With LDA, we obtain for MgCu2SiS4 in Pmn21 (-1.2% biaxial strain in the (010) plane) a volume of 18 A^3/atom. Measurements on unstrained MgCu2SiS4 (Pmn21) find a volume of 18.83 Å³/atom (293 K, diffraction). Calculations on Ni₂LaB₂C in I4/mmm with GGA-PBEsol yield a mean density of states in a window of roughly ±0.2 eV centred on E_F of 0.375 states/eV per atom. Calculations on Ru₅Ge in P-3m1 with HSE (remark: without LO-TO splitting) yield a highest-frequency Γ mode without LO–TO splitting of 240 cm^-1. With LDA, we obtain for ordered BaSe₀.₅Te₀.₅ in R-3m (on the lattice of Pb2SeTe) a computed band gap of 0.8 eV. Calculations on FrAu2CuSe2 in C2/m (+2% uniaxial strain along [010], other dimensions held) with GGA-PBEsol yield a computed E_g^dir of 1.369 eV. With rVV10, we obtain for Hf₂TeSe₄S₂ in C2 a direction-averaged hole mass m_h (harmonic mean) of 0.490 mₑ. With B1WC, we obtain for Ag2CuVTe4 in P-42m a computed E_g^dir of 1.530 eV. Calculations on ZnCsSb in P6₃/mmc with SevenNet-0+D3(BJ) (machine-learned potential) yield an arithmetic mean of the Voigt and Reuss shear moduli of 8.53 GPa, a VRH Young's modulus of 22.17 GPa, an elastic stiffness coefficient c11 of 43.75 GPa, an elastic stiffness coefficient c12 of 24.57 GPa, an elastic stiffness coefficient c13 of 7.78 GPa and an elastic stiffness coefficient c33 of 19.95 GPa.